Simulation summary

Bh CoPt, at 4 GPa; EAM (force field); average volume per atom: 12 A^3/atom [expt.: CoPt (P4/mmm) at ambient pressure: volume = 13.34 Å³/atom (diffraction)]
trigonal WTiSe2Te2 [P3m1]; LDA; average volume per atom: 22 A^3/atom
monoclinic Ga6AlAs6Sb [Cm], (001)-plane biaxial strain: -1.6%; GGA-PBEsol; average volume per atom: 23 A^3/atom
monoclinic Al4PAs2Sb [Cm]; GGA-PBEsol; average volume per atom: 24 A^3/atom